| compound | space group | case | theory | remark | result | lab value |
|---|---|---|---|---|---|---|
| AlNb₂C MAX phase | - | - | DFT (PBE) | - | volume 15 Å³ per atom | - |
| α-tin(II) oxide | - | 2D sheet, 1 layer | PBE+D3(BJ) | - | cleavage energy 0.6 J/m² | - |
| ordered Sn₀.₁₂₅Si₀.₃₇₅Ge₀.₅ | Amm2 | Ga replacing Sn, under -2% of biaxial strain in the (001) plane, 1 in 4 | DFT-LDA | - | substitution energy -0.1 eV | - |
| In₂Te₅ (diindium pentatelluride) | I4/m | (100) slab, 8.0 Å film | DFT (PBEsol) | - | electron affinity 4.1 eV | - |
| WSSe | Cm | - | r2SCAN+D3(BJ) | - | calculated smallest direct gap 1.539 eV | WSSe (alloy, P63/mmc): optical gap = 1.77 eV (1 layer, micro-photoluminescence peak) |
| chalcopyrite magnesium silicon diphosphide(110) | - | 8.1 Å film | DFT (PBE) | - | calculated band gap 1.1 eV | bulk MgSiP2 (I-42d): band gap = 2.2 eV |
| WSeTe | P63mc | sheet, 2 layers | HSE06@PBE | doubtful | ionization potential 5.3 eV | - |
| HfFe₂SrO₆ | R3 | neutral vacancy on the Sr sublattice, 40-atom cell | BLYP | - | net spin moment of the cell 2 μB; largest spin moment on one atom 3.679 μB | - |
| In₅AlP₂As₃Sb | Cm | - | r2SCAN meta-GGA | doubtful: the gap is so narrow that the bands may be inverted | hole mass (harmonic mean over directions) 0.082 m_e | - |
| SnSi₃Ge₃C | Cm | - | PET-MAD-S 1.6 (machine-learned potential) | - | formation energy 0.4 eV per atom | - |
| 2H-TaS2 | P63/mmc | sheet, 1 layer | DFT-LDA | - | work function 6.1 eV | TaS2 (P63/mmc): work function = 5.6 eV |
| TaAl₃ (tantalum trialuminide) | Cmmm | Nb replacing Ta, 1 in 9 | r2SCAN meta-GGA | - | substitution energy -0.3 eV | - |
| stishovite (SiO2) | P42/mnm | (100) surface, 10.5 Å film | DFT (PBE) | doubtful: it includes the strain energy of another functional's geometry | surface energy 1.1 J/m² | SiO2 (phase not stated): mean surface energy = 0.287 J/m² |
| zincblende aluminium nitride(110) | - | 7.7 Å film | HSE06@PBE | - | electron affinity 2.9 eV | AlN (wurtzite, P63mc): electron affinity = 1.9 eV (298 K) |
| Si₂CGe | R3m | neutral Si-on-Ge antisite defect (site 1 of 2), 32-atom cell | PBEsol+D3 | - | density of states within about 0.4 eV of the Fermi level 0.205 states/eV per atom | - |
| LaLuO3 | P21/m | - | DFT (PBEsol) | doubtful: it includes the strain energy of another functional's geometry | formation energy -3.5 eV per atom | - |